According to PET-OMat-S (machine-learned potential), RbYbSe₂ in P6₃/mmc has a K_0 of 36 GPa. According to HSE, MgSc₃Au₂ in P4/mmm (remark: doubtful: it includes the strain energy of another functional's geometry) has an E_form of -0.59 eV per atom. At the r²SCAN level, NaRhF₆ in R-3 (remark: doubtful) shows a lattice constant c of 14.66 Å. As measured, it has a = 5.24, c = 14.62 Å (powder XRD). According to SevenNet-l3i5 (machine-learned potential), Ta₂MoPd₉ in P4/mmm (remark: without LO-TO splitting) has a highest optical phonon frequency at Γ of 190 cm-1.